{"compound": "(C6O2Cl4)(Cl2)", "space_group": "C2/m", "method": "r2SCAN+D4", "mass density [g/cm3]": 1.95, "signed distance to the hull of all other phases (positive above) [meV per atom]": 232}
{"compound": "Li3AuS2", "space_group": "P4_2/mcm", "method": "DFT-HSE06", "computed energy gap [eV]": 2.73}
{"compound": "Lu2SnTe4", "space_group": "Pnma", "method": "r2SCAN+rVV10", "formation energy from the elements [eV per atom]": -1.14}
{"compound": "Li2MnSn", "space_group": "P4/nmm", "method": "DFT-r2SCAN", "V/N [Å3/atom]": 17.3}
{"compound": "MnSe", "space_group": "P-43m", "method": "DFT-r2SCAN", "formation energy from the elements [eV per atom]": -0.90, "lab value": "MnSe (α, Fm-3m): formation enthalpy -177.9 kJ/mol (298.15 K, evaluated from high-temperature and solubility data)"}
{"compound": "CoO2", "space_group": "Pnma", "method": "r2SCAN+rVV10", "largest atomic magnetic moment [μB]": 0.60, "magnetization [T]": 0.00, "magnitude of the spin polarization at the Fermi level [%]": 0.0, "E(lowest non-FM order) − E(FM) [meV per magnetic atom]": -17.1}
{"compound": "NaMgCl3", "space_group": "R-3", "method": "DFT-HSE06", "computed energy gap [eV]": 6.77}
{"compound": "Cr2NiAs3", "space_group": "R-3c", "method": "DFT-r2SCAN", "net magnetic moment μ [Bohr magnetons per atom]": 0.00}
{"compound": "LiAgBaF6", "space_group": "I-4", "method": "r2SCAN+rVV10", "net magnetic moment μ [Bohr magnetons per atom]": 0.00}
{"compound": "MgIr2Se4", "space_group": "Fd-3m", "method": "DFT-r2SCAN", "net magnetic moment μ [Bohr magnetons per atom]": 0.00}
{"compound": "2H-CuCoO2", "system": "without spin polarization", "method": "r2SCAN+U", "V/N [Å3/atom]": 9.8, "lab value": "CuCoO2 (R-3m): volume 10.05 Å³/atom (diffraction)"}
{"compound": "NbO2", "space_group": "I4_1/a", "method": "DFT-r2SCAN", "optical dielectric constant calculated with r2SCAN": 10.92, "lab value": "NbO2 (low-temperature tetragonal, I41/a): electronic permittivity 7.4 (along c, 298 K, IR reflectance oscillator fit)"}
{"compound": "Cs2TlF5", "space_group": "C2/m", "method": "DFT-HSE06", "computed energy gap [eV]": 5.05}
{"compound": "Cs6Fe4O7Se2", "space_group": "P-3m1", "method": "r2SCAN+rVV10", "formation energy from the elements [eV per atom]": -1.64}
{"compound": "Hf2IrGe", "space_group": "P2_1/m", "method": "DFT-PBE", "mass density [g/cm3]": 13.59, "atomization energy per atom [eV per atom]": 6.76, "DOS at E_F [per eV per atom]": 0.81}
{"compound": "Fe2CoSn3", "space_group": "Cmmm", "method": "DFT-r2SCAN", "V/N [Å3/atom]": 18.3}